MgS (F-43m) | MACE-MPA-0 (machine-learned potential) | volume: 23 Å³/atom; vs experiment: MgS (Fm-3m): volume 17.61 Å³/atom (diffraction)
Ba3TaTi2O9 (P4/mmm), +2% uniaxial strain along [110], other dimensions held | PBE | calculated band gap: 0.0 eV
Ca2ZrSnO6 (P4/mmm), at 2.5 GPa | PBE | change in volume: -1.563 %
V2Te3 (R-3) | PET-OMat-S (machine-learned potential) (remark: without LO-TO splitting) | top optical phonon: 221 cm-1